{"formula": "NaLiMgSnSe4", "sg": "P21", "xc": "r2SCAN+rVV10", "shear modulus of elasticity [GPa]": 10, "Young's modulus (Y) [GPa]": 27}
{"formula": "Ba₂IrO₄", "sg": "No. 5", "xc": "r²SCAN", "shear modulus of elasticity [GPa]": 35, "Young's modulus (Y) [GPa]": 93}
{"formula": "α-bismuth tetratitanate", "xc": "r²SCAN", "shear modulus of elasticity [GPa]": 68, "Young's modulus (Y) [GPa]": 172}
{"formula": "Ca2AuSb", "sg": "Fm-3m", "xc": "r²SCAN", "shear modulus of elasticity [GPa]": 29, "Young's modulus (Y) [GPa]": 73}
{"formula": "CsTaW₈Se₆S₁₂", "sg": "No. 194", "xc": "r2SCAN+rVV10", "shear modulus of elasticity [GPa]": 20, "Young's modulus (Y) [GPa]": 49}
{"formula": "Mg2SeS", "sg": "P4/mmm", "xc": "r2SCAN+rVV10", "shear modulus of elasticity [GPa]": 53, "Young's modulus (Y) [GPa]": 128}
{"formula": "BaY₄Ga₅", "sg": "No. 63", "xc": "r2SCAN+rVV10", "shear modulus of elasticity [GPa]": 31, "Young's modulus (Y) [GPa]": 75}
{"formula": "HfAl₄C₄", "sg": "No. 164", "xc": "r²SCAN", "shear modulus of elasticity [GPa]": 134, "Young's modulus (Y) [GPa]": 324}
{"formula": "Li₂Sr₃GeSe₂", "sg": "No. 164", "xc": "r²SCAN", "shear modulus of elasticity [GPa]": 24, "Young's modulus (Y) [GPa]": 60}
{"formula": "Zr₃N₄ (zirconium(IV) nitride)", "sg": "No. 63", "xc": "r²SCAN", "shear modulus of elasticity [GPa]": 123, "Young's modulus (Y) [GPa]": 313, "measured": "Zr3N4 (Pnma): Young's modulus 171.5 GPa (film, mean of five paired hardness and modulus readings)"}
{"formula": "Ti4Pt2CN2", "sg": "P-3m1", "xc": "r²SCAN", "shear modulus of elasticity [GPa]": 110, "Young's modulus (Y) [GPa]": 287}
{"formula": "Zr₄BN", "sg": "No. 74", "xc": "r²SCAN", "shear modulus of elasticity [GPa]": 64, "Young's modulus (Y) [GPa]": 164}